Computed values

r2SCAN run on KAuTe (space group R3m) finished: volume = 34.1 Å³/atom [expt.: KAuTe (P63/mmc): volume = 30.36 Å³/atom (diffraction)]
r2SCAN run on BaCuZnAs₂ (space group Cccm) finished: magnetic moment = 0.00 μB/atom
r²SCAN+rVV10 run on KCuFeSe₂ (space group Cccm) finished: density = 4.89 g/cm³, energy above competing phases = 7 meV/atom, cohesive energy = 3.80 eV/atom
derived from r²SCAN and from the RPA on formation and cohesion (on PBE's orbitals) run on B1 LaN finished: correction by the RPA to the formation energy = 0.17 eV per atom
r²SCAN+U run on MgMn₂FeO₄ (space group Pc) finished: largest atomic moment = 4.21 μB, magnetisation = 0.00 T, lead of parallel spins over the best other order = -52 meV per magnetic atom
r²SCAN+U run on Fe₂OF₄ (space group I222) finished: volume = 17.6 Å³/atom
r2SCAN run on SrMo₂O₄ (space group P2₁/m) finished: calculated band gap = 0.00 eV
an optimally tuned hybrid with spin-orbit coupling run on LiLa₂NbO₆ (space group R3̄) finished: calculated band gap = 5.61 eV
r²SCAN+rVV10 run on Mg3TeSeS (space group P21) finished: magnetic moment = 0.00 μB/atom
PBEsol run on Ba₃Ho₄O₉ (space group R3) finished: volume = 16.5 Å³/atom [expt.: volume = 16.86 Å³/atom (diffraction)]
r2SCAN run on ordered Cs₀.₅Rb₀.₅Sn (space group C2/c) finished: formation energy = -0.39 eV/atom
PBE run on Zr₂PdZn (space group Fm3̄m) finished: density = 7.80 g/cm³, energy above competing phases = 102 meV/atom, cohesive energy = 4.67 eV/atom, states at Fermi level = 1.44 per eV per atom
r2SCAN run on Mo3Be8Al (space group R3m) finished: formation energy = -0.23 eV/atom
r2SCAN run on La₂LuCoO₆ (space group P2₁/c) finished: formation energy = -3.14 eV/atom
HSE06 run on TlGaO2 (space group R32) finished: volume = 15.9 Å³/atom
r2SCAN run on ZnMn₂N₂ (space group I4/mmm) finished: formation energy = -0.33 eV/atom